revTPSS predicts that tetragonal FeMgPt₂ (P4/mmm, #123) ((001)-plane biaxial strain: +0.5%) has a volume of 15 Å³ per atom.
rVV10 predicts that WSnMo2S8 (P-6m2) has a volume of 20 Å³ per atom.
PBE0 gives Tl2PbI4 (C2/m) a volume of 45 Å³ per atom.
r2SCAN predicts that monoclinic As₄Li₆LuY (C2/m, #12) ((100)-plane biaxial strain: +1%) has a volume of 17 Å³ per atom.
r2SCAN predicts that stannite Cu₂GeSe₄Zn ((001)-plane biaxial strain: -2%) has a volume of 21 Å³ per atom. As measured, unstrained Cu2GeSe4Zn (I-42m) has a volume of 21.73 Å³/atom (diffraction).
OFR2 predicts that monoclinic AuPdPt₁₀ (C2/m, #12) has a volume of 15 Å³ per atom.
OFR2 gives tetragonal NbSe₂ (P4₂/mnm, #136) (at p = 2.5 GPa) a volume of 22 Å³ per atom. Experiment gives NbSe2 (P-6m2) at ambient pressure a volume of 21.56 Å³/atom (diffraction).
HSE06 gives tetragonal Al₃Co₂Ti (P4/mmm, #123) a volume of 13 Å³ per atom.
SevenNet-0 (machine-learned potential) predicts that SnSe2 (P21) has a volume of 35 Å³ per atom. As measured, SnSe2 (P-3m1) has a volume of 25.73 Å³/atom (diffraction).
r2SCAN predicts that MoRu7 (Cmm2) has a volume of 14 Å³ per atom.
vdW-DF2 gives HfCu5Al4 (P4/mmm) a volume of 15 Å³ per atom.
rev-vdW-DF2 gives trigonal Al₂O₆SnZn (P3̄m1, #164) ((0001)-plane biaxial strain: +2.4%) a volume of 11 Å³ per atom.
OFR2 predicts that monoclinic Ag₃AlGa₂O₆ (C2/m, #12) has a volume of 11 Å³ per atom.
MACE-MPA-0 (machine-learned potential) predicts that orthorhombic PdY (Cmcm, #63) (under uniaxial strain of +1.2% in the [010] direction) has a volume of 23 Å³ per atom.
PET-OMAD-S (machine-learned potential) predicts that tetragonal AgCd₂Se₄Tl (I4̄2m, #121) has a volume of 28 Å³ per atom.
PBEsol predicts that tetragonal Ba₄ClSbTe₂ (I4/mmm, #139) has a volume of 40 Å³ per atom.